Simulation summary

formula; symmetry; case; theory; volume [Å³ per atom]; measured
beta-Si3N4; P63/m; -1.5% biaxial strain in the (0001) plane; PET-MAD-S 1.6 (machine-learned potential); 10.2; unstrained Si3N4 (P63/m): volume = 10.42 Å³/atom (diffraction)
NbWS4; Cm; +2% (100) biaxial strain; PBE+D3(BJ); 18.4; -
SiGe; I-4m2; -1.6% (001) biaxial strain; PET-OMAD-S (machine-learned potential); 20.9; -
Ca3Sc2Mn17Ge8; Amm2; -; GGA-PBE; 15.6; -
GeMo2SnTe6; R3; -; rev-vdW-DF2; 29.0; -
CaCuP; P6_3/mmc; -1.5% (0001) biaxial strain; GGA-PBEsol; 17.6; -
2H-SnS2; P-3m1; -; PBE+D3(BJ); 22.4; -
Mn3CoCu2Al6; P4/mmm; at 10 GPa; GGA-PBEsol; 11.8; -
InTe; Fm-3m; -; PBEsol+D3; 28.5; volume = 29.22 Å³/atom (diffraction)
Mo3Ru3Al5; Cm; -; LDA; 14.2; -
Mg10TlGa; C2; -3% biaxial strain in the (001) plane; SevenNet-l3i5 (machine-learned potential); 22.1; -
CdHgSe2; P-4m2; +1% (001) biaxial strain; GGA-PBE; 30.4; -